LDA run on MgO₄SiZn [C2/m, No. 12], neutral V_Si, 28 atoms per supercell finished: net spin moment of the cell = 4 μB, largest spin moment on one atom = 0.813 μB
HSE06 run on L12 AuCu3 [Pm-3m], Hf substituting for Cu, 1 in 24 finished: density of states within about 0.4 eV of the Fermi level = 0.257 states/eV per atom
PBEsol run on Al₃GaLa [I4mm, No. 107], (100) face, 10.6-Å-thick slab finished: surface energy = 1.1 J/m²
r²SCAN run on AsIn₄N₂P [P-42m, No. 111] finished: lattice constant a = 5.510 Å, lattice constant c = 5.480 Å
PBEsol+DMFT run on MoCo4Pt [F-43m], neutral Mo-on-Pt antisite, 24-atom cell finished: largest lasting moment of a d shell in the paramagnet = 0.521 μB, largest instantaneous moment of a d shell = 1.822 μB
rVV10 run on InS₃Sc [P2₁/m, No. 11] finished: volume = 25 Å³ per atom
vdW-DF3-opt1 run on Ag2HgSiS3Te [Cm], (010) surface, 7.9 Å film finished: ionization energy = 6.0 eV
r²SCAN run on CuMo [P4/mmm, No. 123] finished: density of states within about 0.2 eV of the Fermi level = 0.673 states/eV per atom, mean Fermi velocity = 5.846 10⁵ m/s
PBEsol run on Co₂Ni₂Ru [C2/m, No. 12] finished: formation energy = 0.1 eV per atom
HSE06 run on ordered InGaS₀.₅Te₂.₅ [Cm, No. 8], (010) face, 4.2-Å-thick slab finished: electron affinity = 4.1 eV
r²SCAN run on BaInO₆Te [P312, No. 149] finished: lattice constant a = 5.474 Å, lattice constant c = 5.655 Å, density = 5.383 g/cm³, mean distance to the nearest neighbour = 2.040 Å, shortest distance between two atoms = 1.929 Å
PBEsol run on Fe₅ScTa₄ [P4/mmm, No. 123], (101) face, 8.9-Å-thick slab finished: surface energy = 3.1 J/m²
HSE06 run on AlInScY [P4mm, No. 99], neutral Sc_Y, 32 atoms per supercell finished: density of states within about 0.4 eV of the Fermi level = 0.457 states/eV per atom
r²SCAN run on In6Al2P7Sb [R3m], Ru substituting for In (site 2 of 6), 1 in 18 finished: substitution energy = 1.7 eV
PET-OMat-S (machine-learned potential) run on ordered Cd₀.₅Hg₀.₅Se₀.₅Te₀.₅ [P-4m2, No. 115], S_Te (next to 4 Hg), on 1 of 8 sublattice sites finished: substitution energy = 0.1 eV
r²SCAN run on AgNbS₃ [Cmcm, No. 63] finished: density = 5.294 g/cm³, mean distance to the nearest neighbour = 2.491 Å, lattice constant a = 3.390 Å, lattice constant b = 14.11 Å, lattice constant c = 7.789 Å, mean distance from S to its 3 nearest neighbours = 2.539 Å
HSE06 run on CuGaPt₂ [P4/mmm, No. 123], Au_Pt, 25% Au substitution finished: density of states within about 0.4 eV of the Fermi level = 0.189 states/eV per atom
PBEsol run on Cd₅MgTe₆ [P2, No. 3], neutral Mgᵢ, 24-site supercell, all Δμ = 0 relative to the elemental phases (remark: doubtful) finished: formation energy = 1.4 eV
BEEF-vdW run on AsP₂Sb₃Sc₆ [C2/m, No. 12] finished: density of states within about 0.4 eV of the Fermi level = 0.239 states/eV per atom
HSE06 run on As₅Ga₃In₃P [Cm, No. 8], Ge_Ga (site 2 of 3), 11.1% Ge substitution finished: calculated widest gap near the Fermi level = 0.392 eV, calculated gap between filled and empty levels = 0.000 eV
PET-OMat-S (machine-learned potential) run on HfPtRuSi₂ [I-4m2, No. 119] finished: formation energy = -0.8 eV per atom
N12 run on Mg2CoSn [P63/mmc], (0001) surface, 8.6 Å film (remark: doubtful: it includes the strain energy of another functional's geometry) finished: surface energy = 1.1 J/m²
r²SCAN run on Cs2Mg2KTlTe4 [Cm] finished: shear modulus (Hill average) = 6.23 GPa, Young's modulus (Hill average) = 16.10 GPa, Poisson's ratio (Hill average) = 0.293, longitudinal speed of sound in a polycrystal = 2.244 km/s, transverse speed of sound in a polycrystal = 1.214 km/s, elastic Debye temperature = 116.1 K
HISS run on Cl₆K₂LiSc [I4/m, No. 87] (remark: doubtful) finished: hole mass (harmonic mean over directions) = 1.846 m_e
r²SCAN run on Co₃Fe₂Ge [P-3m1, No. 164], (10-10) face, 3.4-Å-thick slab finished: density of states within about 0.2 eV of the Fermi level = 0.597 states/eV per atom, spin polarisation near the Fermi level = -37.46 %, largest spin moment on one atom = 3.152 μB
rev-vdW-DF2 run on AlBr₃ [C2/m, No. 12] finished: volume = 27 Å³ per atom; vs experiment: AlBr3 (P21/c): volume = 33.86 Å³/atom (diffraction)
r²SCAN run on CdHg2S3 [I-4m2] finished: lattice constant a = 4.186 Å, lattice constant c = 17.68 Å
PET-OMat-S (machine-learned potential) run on ordered GaP₀.₅Sb₀.₅ [P1, No. 1], neutral Gaᵢ, 24-site supercell, all Δμ = 0 relative to the elemental phases finished: formation energy = 1.7 eV
r²SCAN run on ordered Si₀.₅Ge₁.₅C₃ [Cm, No. 8] finished: formation energy = 0.5 eV per atom
r2SCAN+SOC run on In₂La₆N [Fm-3m, No. 225], (111) face, 5.8-Å-thick slab finished: work function = 2.9 eV
r²SCAN run on C₃Ga₂N₃V₈ [P-3m1, No. 164], Ta_V (next to 3 N), 4.17% Ta substitution finished: lattice constant a = 2.929 Å, lattice constant c = 22.30 Å, mean distance from the doped site to its 3 nearest neighbours = 2.067 Å, change in volume per atom = 0.914 %
MACE-MPA-0 (machine-learned potential) run on NbNi₂Pt₆ [C2/m, No. 12] finished: lowest optical phonon at the zone centre (negative if imaginary) = 89.77 cm⁻¹